When cubic Ti2PbSrO6 (Fm-3m) (-0.75% uniaxial strain along [111]) is calculated with DFT-PBE, the lattice parameter along the a axis is 7.901 angstrom, the mass per unit volume is 6.552 g/cm3, the mean nearest-neighbour (NN) spacing is 2.137 angstrom, the shortest bond length from O to its first coordination sphere is 1.975 angstrom, the distance from O to its farthest first-shell neighbor is 1.975 angstrom and the mean strain normal to the load axis is 0.189 %.
When orthorhombic Ru4LaGdSi4 (Cmmm) is calculated with DFT-PBEsol, the lattice parameter along the a axis is 5.905 angstrom, the unit-cell parameter b is 9.681 angstrom, the c-axis length is 5.903 angstrom, the mass per unit volume is 7.999 g/cm3, the mean nearest-neighbour (NN) spacing is 2.533 angstrom and the shortest bond length from Ru to its first coordination sphere is 2.365 angstrom.
We ran DFT-PBEsol on chalcopyrite ZnSiAs2 (I-42d) (-1% biaxial strain in the (001) plane) and found that its lattice parameter along the a axis is 5.538 angstrom, its c-axis length is 11.04 angstrom, its mass per unit volume is 4.774 g/cm3, its mean nearest-neighbour (NN) spacing is 2.380 angstrom, its shortest bond length from Zn to its first coordination sphere is 2.427 angstrom and its distance from Zn to its farthest first-shell neighbor is 2.427 angstrom. In the lab, unstrained ZnSiAs2 (chalcopyrite, I-42d) shows a = 5.61, c = 10.88 Å (298 K) and a density of 4.7 g/cm³.
We ran DFT-PBE on monoclinic Ge5SSeTe3 (Cm) (+2% uniaxial strain along [010]) and found that its lattice parameter along the a axis is 7.493 angstrom, its unit-cell parameter b is 4.183 angstrom, its c-axis length is 16.65 angstrom, its mass per unit volume is 5.499 g/cm3, its mean nearest-neighbour (NN) spacing is 2.683 angstrom and its shortest bond length from Se to its first coordination sphere is 2.633 angstrom.
We ran DFT-PBE on monoclinic Cu7InO4 (P2/m) (-1.5% biaxial strain in the (100) plane) and found that its lattice parameter along the a axis is 4.532 angstrom, its unit-cell parameter b is 5.851 angstrom, its c-axis length is 6.730 angstrom, its mass per unit volume is 5.884 g/cm3, its mean nearest-neighbour (NN) spacing is 1.915 angstrom and its shortest bond length from Cu to its first coordination sphere is 1.855 angstrom.
We ran DFT-PBEsol on monoclinic NiCo3Si8 (C2/m) and found that its lattice parameter along the a axis is 12.48 angstrom, its unit-cell parameter b is 3.764 angstrom, its c-axis length is 6.519 angstrom, its mass per unit volume is 5.068 g/cm3, its mean nearest-neighbour (NN) spacing is 2.294 angstrom and its ∠(a, c) of the conventional cell is 100.1 degrees.
We ran DFT-PBEsol on PbSO3 (P21/m) (-1% uniaxial strain along [001]) and found that its lattice parameter along the a axis is 4.481 angstrom, its unit-cell parameter b is 5.327 angstrom, its c-axis length is 6.240 angstrom, its mass per unit volume is 6.640 g/cm3, its mean nearest-neighbour (NN) spacing is 1.749 angstrom and its shortest bond length from S to its first coordination sphere is 1.538 angstrom. In the lab, PbSO3 (P21/m) shows a = 4.542, b = 5.333, c = 6.413 Å (single crystal, X-ray diffraction, on the paper's own axes). In the lab, unstrained PbSO3 (scotlandite, monoclinic, P21/m) shows a density of 6.44 g/cm³ (calculated from X-ray cell).
We ran DFT-PBEsol on Ni2PAs (C2/m) (at 8 GPa) and found that its lattice parameter along the a axis is 11.34 angstrom, its unit-cell parameter b is 3.449 angstrom, its c-axis length is 5.966 angstrom, its mass per unit volume is 7.428 g/cm3, its mean nearest-neighbour (NN) spacing is 2.268 angstrom and its shortest bond length from Ni to its first coordination sphere is 2.225 angstrom.
We ran DFT-PBEsol on MgGeO3 (C2/m) (+2% biaxial strain in the (001) plane) and found that its lattice parameter along the a axis is 12.88 angstrom, its unit-cell parameter b is 3.098 angstrom, its c-axis length is 5.750 angstrom, its mass per unit volume is 4.287 g/cm3, its mean nearest-neighbour (NN) spacing is 1.812 angstrom and its shortest bond length from Mg to its first coordination sphere is 2.020 angstrom. In experiments on unstrained MgGeO3 (ilmenite, R-3), the density is 4.97 g/cm³.
When trigonal SnZrHfO6 (P3m1) (at 7.5 GPa) is calculated with DFT-PBE, the lattice parameter along the a axis is 3.543 angstrom, the c-axis length is 8.947 angstrom, the mass per unit volume is 8.269 g/cm3, the mean nearest-neighbour (NN) spacing is 2.180 angstrom, the shortest bond length from Zr to its first coordination sphere is 2.182 angstrom and the distance from Zr to its farthest first-shell neighbor is 2.255 angstrom.
When orthorhombic ordered W0.75Mo0.25S2 (Imm2) (-0.8% biaxial strain in the (010) plane) is calculated with PBE+D3(BJ), the lattice parameter along the a axis is 3.127 angstrom, the unit-cell parameter b is 24.29 angstrom, the c-axis length is 5.417 angstrom, the mass per unit volume is 7.295 g/cm3, the mean nearest-neighbour (NN) spacing is 2.400 angstrom and the shortest bond length from S to its first coordination sphere is 2.395 angstrom.
When trigonal SnTiSe4 (P-3m1) (+1.5% biaxial strain in the (0001) plane) is calculated with PBE+D3(BJ), the lattice parameter along the a axis is 3.735 angstrom, the c-axis length is 11.67 angstrom, the mass per unit volume is 5.680 g/cm3, the mean nearest-neighbour (NN) spacing is 2.649 angstrom, the shortest bond length from Sn to its first coordination sphere is 2.699 angstrom and the distance from Sn to its farthest first-shell neighbor is 2.699 angstrom.